DFT results

- (111)-oriented cubic Ti3In surface in #221, d_slab = 4.7 Å: DFT-PBEsol calculated electronic band gap 0.00 eV
- ZrPtZnIn, (110) film, t ≈ 9 Å, outermost In atoms replaced with Cd: DFT-PBEsol calculated electronic band gap 0.00 eV
- (110)-oriented cubic TaNbVW surface in #216, d_slab = 6.7 Å: r2SCAN+SOC calculated electronic band gap 0.00 eV
- 1T-titanium diselenide: optPBE-vdW calculated electronic band gap 0.00 eV; vs experiment: band gap 0.08 eV (1T, normal state (1x1x1), 300 K, ARPES)